First-principles data

| compound | space group | case | method | remark | result | measured |
|---|---|---|---|---|---|---|
| trigonal CoNiAl | P3m1 | - | DFT (PBE) | - | electronic density of states near the Fermi level (within about 0.2 eV) 1.035 states/eV per atom; average electron speed at the Fermi level 2.188 10⁵ m/s; DOS spin polarization near E_F -39.92 %; highest spin moment of any atom 1.280 Bohr magnetons; orientationally averaged unscreened plasma frequency 4.455 eV; unscreened plasma energy in the basal plane 4.480 eV | - |
| cubic Nb3Tl | Pm-3n | - | PW91 | - | electronic density of states near the Fermi level (within about 0.2 eV) 1.438 states/eV per atom | - |
| monoclinic Sc3AlO6 | Cm | +0.8% uniaxial strain parallel to [010] | DFT (PBE) | - | atomic volume 11.6 Å3/atom | - |
| tetragonal Ba2Sb | I4/mmm | [110]–[001] shear strain: +5.4% | r2SCAN+rVV10 | - | electronic density of states near the Fermi level (within about 0.2 eV) 0.465 states/eV per atom | - |
| wurtzite GaP | - | - | TPSS | - | atomic volume 20.6 Å3/atom | GaP (F-43m): volume = 20.24 Å³/atom (diffraction) |
| orthorhombic Y3Ga8 | Immm | in the Ca3Ga8 lattice | DFT (PBEsol) | - | electronic density of states near the Fermi level (within about 0.4 eV) 0.325 states/eV per atom | - |
| orthorhombic SrCaPI | Pmm2 | - | hybrid DFT (HSE06) | - | calculated minimum direct band gap 1.870 eV | - |
| Hf2TiSe6 | - | 2D form, uniaxially strained by +1% along a shortest lattice vector | DFT (r2SCAN) | - | transverse in-plane strain ε_trans -0.194 % | - |
| tetragonal Pt6ZnSn | P4/mmm | -2.4% uniaxial strain parallel to [001] | DFT (PBE) | - | average strain perpendicular to the loading direction 0.976 % | - |
| monoclinic AlCo2Ni | P21/m | in the IrCo2Ni lattice | DFT (r2SCAN) | - | magnetic moment 0.89 Bohr magnetons per atom | - |
| cubic PdTe2 | Pa-3 | - | PET-OMat-S (machine-learned potential) | - | atomic volume 24.9 Å3/atom | PdTe2 (P-3m1): volume = 23.90 Å³/atom (113 K, diffraction) |
| BeCd2HgTe4 | Pm | -1.5% biaxial strain in the (010) plane | DFT (PBE) | - | calculated minimum direct band gap 0.649 eV | - |
| tetragonal Sn | I4/mmm | - | DFT (PBEsol) | doubtful | Voigt–Reuss–Hill shear modulus 16.71 GPa; Young's modulus (Voigt–Reuss–Hill average) 43.84 GPa; elastic stiffness c11 56.46 GPa; elastic stiffness c12 28.78 GPa; elastic stiffness c13 26.76 GPa; elastic stiffness c33 73.62 GPa | Sn (body-centred tetragonal, I41/amd): Young's modulus = 55 GPa; Sn (β, I41/amd): shear modulus = 18 GPa |
| rhombohedral B2Al3P4As | R3m | - | DFT (PBEsol) | - | elastic stiffness c33 246.2 GPa; elastic stiffness c44 47.88 GPa; Hill-averaged Poisson ratio 0.255; empirically estimated Vickers hardness 8.645 GPa; longitudinal acoustic velocity (polycrystalline average) 7.739 km/s; transverse wave speed c_T in a polycrystalline solid 4.439 km/s | - |
| Sc2InGaO6 | P-3m1 | - | PW91 | - | effective mass of electrons 0.29 m₀ | - |
| wurtzite AlAs | - | - | SevenNet-0 (machine-learned potential) | - | elastic stiffness c44 30.69 GPa | - |
| tetragonal Cu9InSnSb | P4mm | - | MACE-MPA-0 (machine-learned potential) | - | atomic volume 14.5 Å3/atom | - |
| monoclinic Cu2Te | C2/c | - | DFT (PBE) | - | enthalpy of formation 0.15 eV atom⁻¹ | Cu2Te (phase not stated): formation enthalpy = -10 kcal/mol (298 K) |
| CdMn3Te4 | P-3m1 | +3% uniaxial strain along [11-20] | DFT (PBE) | not the ground state | average strain perpendicular to the loading direction -1.086 % | - |
| HT-LiCoO2 | - | - | DFT (PBEsol) | without LO-TO splitting | top zone-centre optical mode 587 cm^-1 | highest zone-centre phonon = 595 cm⁻¹ (rhombohedral layered, Raman spectroscopy) |
| cubic NaTlCl3 | Fm-3m | - | DFT (PBEsol) | - | lowest ω_opt(Γ) (< 0 if imaginary) -91.20 cm^-1 | - |
| orthorhombic MoReCo2P2 | Pmn21 | - | PET-OMat-S (machine-learned potential) | - | Voigt–Reuss–Hill shear modulus 122.0 GPa; Young's modulus (Voigt–Reuss–Hill average) 315.0 GPa | - |
| moissanite-6H (SiC) | - | initial structure: P63mc, variant 2 | DFT (PBE) | - | atomic volume 10.5 Å3/atom | volume = 10.36 Å³/atom (6-layer polytype, diffraction) |
| orthorhombic ordered Hf0.5Zr0.5O2 | Cmmm | - | DFT (PBEsol) | - | lowest ω_opt(Γ) (< 0 if imaginary) 109.8 cm^-1; mean electronic dielectric constant ε_∞ 4.935; direction-averaged n(0) 2.221 | - |
| trigonal ordered Cd0.625Hg0.125Zn0.25Se | P3m1 | +1% uniaxial strain parallel to [0001] | DFT (PBE) | - | length of lattice vector a 4.289 angstrom; unit-cell edge length c 28.62 angstrom; ρ 5.554 g/cm3; mean distance to the closest neighbouring atom 2.623 angstrom; minimum first-shell coordination distance d_min of Cd 2.665 angstrom; longest Cd bond length in the first coordination shell 2.696 angstrom | - |
| monoclinic Ba2Sb2O5 | P21/c | (001) plane strained biaxially by +1% | DFT (r2SCAN) | doubtful | hole effective mass (harmonic mean over directions) 1.284 m₀ | - |
| tetragonal YBi2O4Cl | P4/mmm | +2.25% uniaxial strain parallel to [001] | HSE06@PBE | - | calculated minimum direct band gap 2.960 eV | - |
| orthorhombic ordered W0.5Mo0.5Ge0.5Si1.5 | Amm2 | - | WC | doubtful | electronic density of states near the Fermi level (within about 0.2 eV) 0.109 states/eV per atom | - |
| ScLuO3 | R-3c | - | DFT (PBEsol) | - | ρ 6.735 g/cm3; mean distance to the closest neighbouring atom 2.011 angstrom; length of lattice vector a 5.631 angstrom; unit-cell edge length c 14.44 angstrom; mean bond length between the Sc site and its 3 nearest neighbours 1.965 angstrom | - |
| Pb2ZrTiO6 | Pmm2 | +1.2% biaxial strain in the (010) plane | DFT (PBE) | - | elastic strain energy 1.558 meV atom⁻¹; mean in-plane stress σ_∥ (positive = tensile) 1.559 GPa | - |
| monoclinic Ga6N5P | Cm | (001) plane strained biaxially by +4.5% | DFT (PBEsol) | - | longest N bond length in the first coordination shell 2.090 angstrom; out-of-plane strain normal to (001) -3.328 % | - |
| ordered W0.5Mo0.5Se1.5Te0.5 | - | 2D form, uniaxial ΔL/L_0 = -0.75% along the in-plane direction orthogonal to a shortest lattice vector | DFT (PBE) | - | effective mass of electrons 0.50 m₀ | - |